First-principles data

We ran r2SCAN meta-GGA on LiFeSe2 (space group I-42d) and found that its largest atomic moment is 3.50 μB, its magnetisation is 0.00 T and its lead of parallel spins over the best other order is -443.3 meV per magnetic atom. When GdRh3Si2 (space group P6/mmm) is calculated with DFT (PBE), the largest atomic moment is 6.97 μB, the magnetisation is 0.84 T, the size of the spin polarisation at Fermi level is 2 % and the lead of parallel spins over the best other order is 3 meV per magnetic atom. When LiCu4FeO8 (space group F-43m) is calculated with r2SCAN meta-GGA, the largest atomic moment is 3.52 μB, the magnetisation is 0.25 T and the lead of parallel spins over the best other order is -153 meV per magnetic atom. We ran r2SCAN meta-GGA on PaRh3B (space group Pm-3m) and found that its largest atomic moment is 0.68 μB, its magnetisation is 0.14 T, its size of the spin polarisation at Fermi level is 89 % and its lead of parallel spins over the best other order is 20.6 meV per magnetic atom. We ran r²SCAN+rVV10 on Sr3Ir2O9 (space group R-3m) and found that its largest atomic moment is 0.92 μB, its magnetisation is 0.00 T and its lead of parallel spins over the best other order is -162 meV per magnetic atom. When KMoF4 (space group C2/c) is calculated with r2SCAN meta-GGA, the largest atomic moment is 0.95 μB, the magnetisation is 0.00 T and the lead of parallel spins over the best other order is -234 meV per magnetic atom. We ran r²SCAN+U on MnFeO3 (space group Cc) and found that its largest atomic moment is 3.87 μB, its magnetisation is 0.00 T and its lead of parallel spins over the best other order is -132.6 meV per magnetic atom. We ran r2SCAN meta-GGA on YSc3Ge2 (space group P4/nmm) and found that its largest atomic moment is 0.22 μB, its magnetisation is 0.13 T, its size of the spin polarisation at Fermi level is 49 % and its lead of parallel spins over the best other order is 16 meV per magnetic atom. We ran r²SCAN+rVV10 on Li2MnSe2 (space group Fdd2) and found that its largest atomic moment is 4.23 μB, its magnetisation is 0.00 T and its lead of parallel spins over the best other order is -91 meV per magnetic atom. When sodium ferrite (space group C222_1) is calculated with r²SCAN+U, the largest atomic moment is 3.67 μB, the magnetisation is 0.00 T and the lead of parallel spins over the best other order is -331 meV per magnetic atom. In the lab, NaFeO2 (R-3m) shows a saturation moment per atom of 1.25 μB (in a saturating field, pulsed-field magnetization to 25 T). In the lab, NaFeO2 (β, Pna21) shows an ordered moment of 4.2 μB (for Fe, 290 K). When CuCd2(PO4)2 (space group P-1) is calculated with DFT (PBE), the largest atomic moment is 0.62 μB, the magnetisation is 0.00 T and the lead of parallel spins over the best other order is -1 meV per magnetic atom. We ran r2SCAN meta-GGA on TlMnCrTe2 (space group I-4m2) and found that its largest atomic moment is 4.14 μB, its magnetisation is 0.00 T and its lead of parallel spins over the best other order is -407 meV per magnetic atom.